{"formula": "monoclinic MoF₅", "sg": "#12", "xc": "vdW-DF2", "enthalpy of formation [eV/atom]": -2.72, "expt.": "formation enthalpy -1387 kJ/mol (alkaline hydrolysis calorimetry)"}
{"formula": "L12 Pd₃Sn", "xc": "vdW-DF-cx", "cell volume per atom [Å³ per atom]": 15.8, "expt.": "volume 15.61 Å³/atom (diffraction)"}
{"formula": "Ti3SiC2", "sg": "P63/mmc", "xc": "r2SCAN+rVV10", "isotropic modulus of rigidity [GPa]": 151, "tensile modulus (isotropic) [GPa]": 360, "isotropic transverse contraction ratio": 0.195, "elastic constant C11 [GPa]": 388, "elastic constant C12 [GPa]": 92.5, "elastic constant C13 [GPa]": 108, "expt.": "shear modulus 133.6 GPa (298 K, ultrasonic sound velocity), Young's modulus 320 GPa (approximate value), Poisson's ratio 0.192 (polycrystal, 298 K, resonant ultrasound spectroscopy)"}
{"formula": "cadmoindite (CdIn₂S₄)", "xc": "HSE06 hybrid DFT", "computed Eg [eV]": 2.27, "expt.": "band gap 2.3 eV (spinel)"}